Formula & Symmetry & System & Method & Remark & Result & experiment \\
\hline
WSiC$_2$ & R3m & - & GGA-PBEsol & - & ρ 8.490 g cm⁻³; mean NN distance 1.927 Å; unit-cell edge length a 3.089 Å; cell parameter along the c axis 16.76 Å; average nearest-neighbor distance at the 4-coordinate W site 2.049 Å & - \\
strontium iron zirconium oxide SrFe$_2$ZrO$_6$ & P4/mmm & at p = 3 GPa & DFT-LDA & - & D(E) averaged from about 0.2 eV below to about 0.2 eV above E$_F$ 0.557 states/eV per atom; spin polarization near E$_F$ -58.30 %; largest local magnetic moment (spin contribution) 1.376 μ_B & - \\
ordered Si$_{0.5}$Ge$_{0.5}$ & P$\bar{3}$m1 & under biaxial strain of +2.4% in the (11$\bar{2}$0) plane, other dimensions fixed & PET-OMat-S (machine-learned potential) & - & strain energy E$_s$ 13.73 meV atom⁻¹; average in-plane normal stress (+ tensile, − compressive) 3.926 GPa & - \\
GeSc$_2$Se$_2$Te$_2$ & I$\bar{4}$m2 & uniaxial strain ε = +1.5% along [100] & r²SCAN & - & cell parameter along the c axis 11.56 Å; ρ 5.076 g cm⁻³; mean NN distance 2.793 Å; minimum first-shell coordination distance d$_{min}$ of Se 2.737 Å; longest Se–neighbour distance in the first coordination sphere 2.882 Å; mean ε$_{trans}$ -0.186 % & - \\
rock-salt HfN & - & - & PET-OMAD-S (machine-learned potential) & - & V/N 11.4 Å³/atom & volume 11.53 Å³/atom (diffraction) \\
Ge3SiO8 & C2/m & +2% uniaxial strain along [001] & PET-OMAD-S (machine-learned potential) & - & V/N 9.1 Å³/atom & - \\
GdCu5 & P6/mmm & -1% uniaxial strain along [11-20] & GGA-PBEsol & - & unit-cell edge length a 4.990 Å; cell parameter along the c axis 4.036 Å; ρ 9.126 g cm⁻³; mean NN distance 2.538 Å; minimum first-shell coordination distance d$_{min}$ of Cu 2.469 Å; longest Cu–neighbour distance in the first coordination sphere 2.495 Å & unstrained GdCu5 (P6/mmm): a = 5.01, c = 4.12 Å (diffraction) \\
ordered Ge$_{0.75}$Si$_{0.25}$ & R3m & under biaxial strain of -2.25% in the (0001) plane, other dimensions fixed & PBE0@PBE & - & computed VBM–CBM gap 1.43 eV & - \\
Yb$_2$SO & P4/mmm & +1% equibiaxial strain in (001) & GGA-PBE & doubtful & computed VBM–CBM gap 0.00 eV & - \\
NbPO5 & P4/nmm & - & GGA-PBE & - & unit-cell edge length a 6.481 Å; cell parameter along the c axis 4.193 Å; ρ 3.845 g cm⁻³; mean NN distance 1.603 Å; minimum first-shell coordination distance d$_{min}$ of O 1.540 Å; longest O–neighbour distance in the first coordination sphere 1.760 Å & - \\
indium yttrium nitride InYN$_2$ & R3m & - & WC & - & formation enthalpy -0.94 eV per atom & - \\
cesium lithium copper sulfide CsLi$_2$CuS$_2$ & P$\bar{6}$m2 & - & GGA-PBEsol & - & ρ 3.448 g cm⁻³; mean NN distance 2.852 Å; unit-cell edge length a 4.891 Å; cell parameter along the c axis 6.380 Å; average nearest-neighbor distance at the 3-coordinate Cs site 2.824 Å & - \\
indium gallium antimonide In$_5$Ga$_2$Sb$_7$ & R3m & - & GGA-PBE & - & formation enthalpy -0.12 eV per atom & - \\
VZrCN & P3m1 & - & SevenNet-0 (machine-learned potential) & - & elastic stiffness constant C$_{11}$ 396.9 GPa; elastic stiffness constant C$_{12}$ 188.0 GPa; elastic stiffness constant C$_{13}$ 173.8 GPa; elastic stiffness constant C$_{33}$ 599.3 GPa; elastic stiffness constant C$_{44}$ -5.99 GPa & - \\
CaIn2P2 & P63/mmc & on the lattice of SrIn2P2 & RPBE & - & lowest optical phonon frequency at Γ (imaginary shown as negative) 37.26 cm^-1 & - \\
In$_3$Al$_3$N$_4$Sb$_2$ & P3m1 & - & PBE+D3(BJ) & - & formation enthalpy -0.54 eV per atom & - \\